Computed values

PBEsol+DMFT at 1200 K, paramagnetic predicts that CrGe2O6 (P42/mnm) (double counting: following, kelvin: 1200) has a DMFT-calculated electronic gap of the paramagnet of 0.3 eV, a largest PM-state long-lived site magnetic moment along one axis calculated with DMFT of 2.0 μ_B and a maximum DMFT instantaneous local moment √⟨m_z²⟩ of 2.33 μ_B. PBEsol+DMFT at 600 K, paramagnetic gives ZnCo4O8 (F-43m, no. 216) (double counting: following, kelvin: 600) a DMFT-calculated electronic gap of the paramagnet of 0.0 eV, a DFT+DMFT mass enhancement factor of 1.7, a γ_DMFT per f.u. of 82.3 mJ/(mol K²), a largest PM-state long-lived site magnetic moment along one axis calculated with DMFT of 0.5 μ_B and a maximum DMFT instantaneous local moment √⟨m_z²⟩ of 1.35 μ_B. PBEsol+DMFT at 600 K with no U on the anions, paramagnetic gives Rb2NiF5 (P4/mmm, no. 123) (double counting: following, kelvin: 600) a DMFT-calculated electronic gap of the paramagnet of 0.0 eV, a DFT+DMFT mass enhancement factor of 4.5, a γ_DMFT per f.u. of 8.0 mJ/(mol K²), a largest PM-state long-lived site magnetic moment along one axis calculated with DMFT of 0.8 μ_B and a maximum DMFT instantaneous local moment √⟨m_z²⟩ of 1.33 μ_B. PBEsol+DMFT at 600 K, paramagnetic gives SrCaMn2O6 (P312) (double counting: following, kelvin: 600) a DMFT-calculated electronic gap of the paramagnet of 2.0 eV, a largest PM-state long-lived site magnetic moment along one axis calculated with DMFT of 2.9 μ_B and a maximum DMFT instantaneous local moment √⟨m_z²⟩ of 3.13 μ_B. PBEsol+DMFT at 600 K with a fixed double counting, paramagnetic gives Pr2CoRuO6 (P2_1/c, no. 14) (double counting: fixed, kelvin: 600) (remark: 4f levels left out; 4f moments left out) a DMFT-calculated electronic gap of the paramagnet of 0.3 eV, a largest PM-state long-lived site magnetic moment along one axis calculated with DMFT of 2.7 μ_B and a maximum DMFT instantaneous local moment √⟨m_z²⟩ of 2.78 μ_B. PBEsol+DMFT at 600 K with a fixed double counting, paramagnetic predicts that Co3PdH (Pm-3m, no. 221) (double counting: fixed, kelvin: 600) has a DMFT-calculated electronic gap of the paramagnet of 0.0 eV, a DFT+DMFT mass enhancement factor of 3.2, a γ_DMFT per f.u. of 117.5 mJ/(mol K²), a largest PM-state long-lived site magnetic moment along one axis calculated with DMFT of 1.2 μ_B and a maximum DMFT instantaneous local moment √⟨m_z²⟩ of 1.71 μ_B. PBEsol+DMFT at 600 K with U = 7 eV and a fixed double counting, paramagnetic predicts that Co5Pt4H (I-4m2, no. 119) (u: 7.0, double counting: fixed, kelvin: 600) has a DMFT-calculated electronic gap of the paramagnet of 0.0 eV, a DFT+DMFT mass enhancement factor of 2.8, a γ_DMFT per f.u. of 187.0 mJ/(mol K²), a largest PM-state long-lived site magnetic moment along one axis calculated with DMFT of 1.4 μ_B and a maximum DMFT instantaneous local moment √⟨m_z²⟩ of 1.84 μ_B. PBEsol+DMFT at 600 K with a fixed double counting, paramagnetic gives FeNbTe2 (P3m1, no. 156) (double counting: fixed, kelvin: 600) a DMFT-calculated electronic gap of the paramagnet of 0.0 eV, a DFT+DMFT mass enhancement factor of 1.8, a γ_DMFT per f.u. of 21.3 mJ/(mol K²), a largest PM-state long-lived site magnetic moment along one axis calculated with DMFT of 0.8 μ_B and a maximum DMFT instantaneous local moment √⟨m_z²⟩ of 1.87 μ_B. PBEsol+DMFT at 600 K with a fixed double counting, paramagnetic predicts that MnP-type FeAs (Pnma, no. 62) (double counting: fixed, kelvin: 600) has a DMFT-calculated electronic gap of the paramagnet of 0.0 eV, a DFT+DMFT mass enhancement factor of 2.2, a γ_DMFT per f.u. of 18.3 mJ/(mol K²), a largest PM-state long-lived site magnetic moment along one axis calculated with DMFT of 0.8 μ_B and a maximum DMFT instantaneous local moment √⟨m_z²⟩ of 1.89 μ_B. Measurements on FeAs (Pnma) find a band gap of 0 eV (metallic, no gap). PBEsol+DMFT at 600 K with no U on the anions, paramagnetic predicts that CoICl (I2_12_12_1, no. 24) (double counting: following, kelvin: 600) has a DMFT-calculated electronic gap of the paramagnet of 3.2 eV, a largest PM-state long-lived site magnetic moment along one axis calculated with DMFT of 2.8 μ_B and a maximum DMFT instantaneous local moment √⟨m_z²⟩ of 2.87 μ_B. PBEsol+DMFT at 600 K with a fixed double counting, paramagnetic predicts that NiAs-type CoSe (P6_3/mmc, no. 194) (double counting: fixed, kelvin: 600) has a DMFT-calculated electronic gap of the paramagnet of 0.0 eV, a DFT+DMFT mass enhancement factor of 2.8, a γ_DMFT per f.u. of 14.9 mJ/(mol K²), a largest PM-state long-lived site magnetic moment along one axis calculated with DMFT of 0.8 μ_B and a maximum DMFT instantaneous local moment √⟨m_z²⟩ of 1.59 μ_B. PBEsol+DMFT at 600 K with a fixed double counting, paramagnetic predicts that Nb6Mn16Si7 (Fm-3m) (double counting: fixed, kelvin: 600) has a DMFT-calculated electronic gap of the paramagnet of 0.0 eV, a DFT+DMFT mass enhancement factor of 2.8, a γ_DMFT per f.u. of 243.4 mJ/(mol K²), a largest PM-state long-lived site magnetic moment along one axis calculated with DMFT of 1.6 μ_B and a maximum DMFT instantaneous local moment √⟨m_z²⟩ of 2.51 μ_B. PBEsol+DMFT at 600 K with a fixed double counting, paramagnetic gives Ni6GaGe (P-6m2) (double counting: fixed, kelvin: 600) a DMFT-calculated electronic gap of the paramagnet of 0.0 eV, a DFT+DMFT mass enhancement factor of 1.6, a γ_DMFT per f.u. of 19.5 mJ/(mol K²), a largest PM-state long-lived site magnetic moment along one axis calculated with DMFT of 0.1 μ_B and a maximum DMFT instantaneous local moment √⟨m_z²⟩ of 1.00 μ_B. PBEsol+DMFT at 600 K with a fixed double counting, paramagnetic predicts that La2CoSn4 (Amm2) has a DMFT-calculated electronic gap of the paramagnet of 0.0 eV, a DFT+DMFT mass enhancement factor of 1.3, a γ_DMFT per f.u. of 12.6 mJ/(mol K²), a maximum DMFT instantaneous local moment √⟨m_z²⟩ of 1.44 μ_B and a largest PM-state long-lived site magnetic moment along one axis calculated with DMFT of 0.4 μ_B. PBEsol+DMFT at 600 K with a fixed double counting, paramagnetic gives Ti3HgH3 (Pm-3n, no. 223) (double counting: fixed, kelvin: 600) a DMFT-calculated electronic gap of the paramagnet of 0.0 eV, a DFT+DMFT mass enhancement factor of 1.4, a γ_DMFT per f.u. of 26.9 mJ/(mol K²), a largest PM-state long-lived site magnetic moment along one axis calculated with DMFT of 0.3 μ_B and a maximum DMFT instantaneous local moment √⟨m_z²⟩ of 1.68 μ_B. PBEsol+DMFT at 600 K with J = 1.15 eV and a fixed double counting, paramagnetic predicts that CaCu5-type ThCo5 (j: 1.15, double counting: fixed, kelvin: 600) has a DMFT-calculated electronic gap of the paramagnet of 0.0 eV, a DFT+DMFT mass enhancement factor of 2.3, a γ_DMFT per f.u. of 90.8 mJ/(mol K²), a largest PM-state long-lived site magnetic moment along one axis calculated with DMFT of 0.8 μ_B and a maximum DMFT instantaneous local moment √⟨m_z²⟩ of 1.65 μ_B. PBEsol+DMFT at 1200 K, paramagnetic gives K2ZnFeO4 (I-4, no. 82) (double counting: following, kelvin: 1200) a DMFT-calculated electronic gap of the paramagnet of 1.2 eV, a largest PM-state long-lived site magnetic moment along one axis calculated with DMFT of 3.8 μ_B and a maximum DMFT instantaneous local moment √⟨m_z²⟩ of 3.88 μ_B. PBEsol+DMFT at 600 K with a fixed double counting, paramagnetic gives V3Te (Pm-3n, no. 223) (double counting: fixed, kelvin: 600) a DMFT-calculated electronic gap of the paramagnet of 0.0 eV, a DFT+DMFT mass enhancement factor of 1.3, a γ_DMFT per f.u. of 7.8 mJ/(mol K²), a largest PM-state long-lived site magnetic moment along one axis calculated with DMFT of 0.1 μ_B and a maximum DMFT instantaneous local moment √⟨m_z²⟩ of 1.89 μ_B. PBEsol+DMFT at 600 K with a fixed double counting, paramagnetic gives ZrV4As2 (P4_2/mnm, no. 136) (double counting: fixed, kelvin: 600) a DMFT-calculated electronic gap of the paramagnet of 0.0 eV, a DFT+DMFT mass enhancement factor of 1.3, a γ_DMFT per f.u. of 14.5 mJ/(mol K²), a largest PM-state long-lived site magnetic moment along one axis calculated with DMFT of 0.2 μ_B and a maximum DMFT instantaneous local moment √⟨m_z²⟩ of 1.88 μ_B. PBEsol+DMFT at 600 K with a fixed double counting, paramagnetic gives NbCo2Pt (P4/mmm, no. 123) (double counting: fixed, kelvin: 600) a DMFT-calculated electronic gap of the paramagnet of 0.0 eV, a DFT+DMFT mass enhancement factor of 1.5, a γ_DMFT per f.u. of 16.5 mJ/(mol K²), a largest PM-state long-lived site magnetic moment along one axis calculated with DMFT of 0.3 μ_B and a maximum DMFT instantaneous local moment √⟨m_z²⟩ of 1.72 μ_B. PBEsol+DMFT at 600 K with a fixed double counting, paramagnetic gives Co3Ni (Fm-3m, no. 225) (double counting: fixed, kelvin: 600) a DMFT-calculated electronic gap of the paramagnet of 0.0 eV, a DFT+DMFT mass enhancement factor of 3.7, a γ_DMFT per f.u. of 184.0 mJ/(mol K²), a largest PM-state long-lived site magnetic moment along one axis calculated with DMFT of 1.2 μ_B and a maximum DMFT instantaneous local moment √⟨m_z²⟩ of 1.74 μ_B. PBEsol+DMFT at 600 K with a fixed double counting, paramagnetic gives Li5Mn3Sb4 (P-43m, no. 215) (double counting: fixed, kelvin: 600) a DMFT-calculated electronic gap of the paramagnet of 0.0 eV, a largest PM-state long-lived site magnetic moment along one axis calculated with DMFT of 4.1 μ_B and a maximum DMFT instantaneous local moment √⟨m_z²⟩ of 4.16 μ_B. PBEsol+DMFT at 600 K, paramagnetic gives Co2SeI2 (I-4m2, no. 119) (double counting: following, kelvin: 600) a DMFT-calculated electronic gap of the paramagnet of 2.6 eV, a largest PM-state long-lived site magnetic moment along one axis calculated with DMFT of 2.8 μ_B and a maximum DMFT instantaneous local moment √⟨m_z²⟩ of 2.86 μ_B. PBEsol+DMFT at 600 K with U = 7.5 eV, paramagnetic gives SrCrTeO6 (C2) (u: 7.5, double counting: following, kelvin: 600) a DMFT-calculated electronic gap of the paramagnet of 0.3 eV, a largest PM-state long-lived site magnetic moment along one axis calculated with DMFT of 2.0 μ_B and a maximum DMFT instantaneous local moment √⟨m_z²⟩ of 2.34 μ_B.